Simulation summary

Compound & Space group & Case & Functional & Remark & Volume [Å3/atom] & measured \\
\hline
SiSbTe3 & #148 & - & MACE-MPA-0+D3(BJ) (machine-learned potential) & - & 31.0 & - \\
WPtAg & #129 & - & vdW-DF3-opt1 & - & 15.9 & - \\
ZnSiSb2 & I-42d & -0.5% biaxial strain in the (100) plane & DFT-HSE06 & - & 27.4 & - \\
lithium peroxide (LiO) & #12 & - & PET-OMat-S+D3(BJ) (machine-learned potential) & - & 8.7 & LiO (P63/mmc): volume 8.47 Å³/atom (diffraction) \\
zinc telluride (ZnTe) & #160 & - & BLYP & - & 31.6 & ZnTe (F-43m): volume 28.22 Å³/atom (diffraction) \\
Y2Cu2Te3S & #8 & - & PET-MAD-S 1.6 (machine-learned potential) & - & 25.7 & - \\
MgNb2O5 & #63 & - & DFT-PBEsol & - & 14.1 & - \\
BaAuSn & #187 & - & SevenNet-0 (machine-learned potential) & - & 32.7 & - \\
ScAl5N6 & #115 & - & PET-MAD-S 1.6 (machine-learned potential) & - & 11.1 & - \\
CdBe2S2Se & Imm2 & -0.8% uniaxial strain along [100] & DFT-r2SCAN & - & 18.2 & - \\
ZnSiO3 & R3c & - & PET-OMAD-S+D3(BJ) (machine-learned potential) & - & 8.3 & ZnSiO3 (C2/c): volume 11.05 Å³/atom (diffraction) \\
AlScN2 & #115 & - & PET-OMat-S (machine-learned potential) & - & 12.6 & - \\
CdAlAsSe & #160 & -2% biaxial strain in the (0001) plane & SCAN & - & 24.6 & - \\
HfTiCN & R3m & - & DFT-PBEsol & - & 10.8 & - \\
zinc aluminum selenide (ZnAl2Se4) & #111 & +0.75% uniaxial strain along [110] & DFT (LDA) & - & 22.8 & unstrained ZnAl2Se4 (I-4): volume 23.58 Å³/atom (diffraction) \\
MgZnS2 & #122 & +1% uniaxial strain along [110] & HISS & - & 21.1 & - \\
In2GaAlSb4 & R3m & - & DFT-PBEsol & - & 31.7 & - \\
BaMg2Ge2 & #139 & - & DFT-PBEsol & - & 24.2 & volume 24.71 Å³/atom (diffraction) \\
Ba2Bi2O2Se3 & C2/m & - & DFT-PBEsol & - & 25.8 & Ba2Bi2O2Se3 (P21/c): volume 26.45 Å³/atom (295 K, diffraction) \\
ScIn2AlN4 & #166 & - & DFT-r2SCAN & - & 11.3 & - \\
Hf5Ag & #123 & - & MS2 & - & 20.6 & - \\
Zr2PtNiGe2 & #115 & - & BLYP & - & 19.4 & - \\
tetragonal strontium hafnate & - & - & SevenNet-l3i5 (machine-learned potential) & - & 13.9 & - \\
Zn3CdS4 & #215 & - & TPSS & - & 21.4 & - \\
Au2Cd & #71 & - & DFT (LDA) & - & 17.3 & - \\
Mg3Zn3GeSe8 & #12 & - & DFT-r2SCAN & - & 20.8 & - \\
Co5Al2 & #166 & - & DFT-PBEsol & - & 11.1 & - \\
monoclinic zinc tungstate & - & -1.2% uniaxial strain along [001] & DFT-PBEsol & - & 10.9 & unstrained ZnWO4 (P2/c): volume 11.07 Å³/atom (293 K, diffraction) \\
Sr2Sc2Si2O & #139 & - & SevenNet-l3i5 (machine-learned potential) & - & 22.4 & - \\
Ba2V3O9 & P21 & +2.25% uniaxial strain along [001] & PET-OMat-S (machine-learned potential) & - & 16.1 & unstrained Ba2V3O9 (P21): volume 14.70 Å³/atom (diffraction) \\
BaIr2As2 & I4/mmm & - & SCAN+rVV10 & - & 20.8 & - \\
GaBr2I & #194 & - & DFT-HSE06 & doubtful: it relaxed to a cell whose proportions differ from the given one's by over 8% & 43.7 & - \\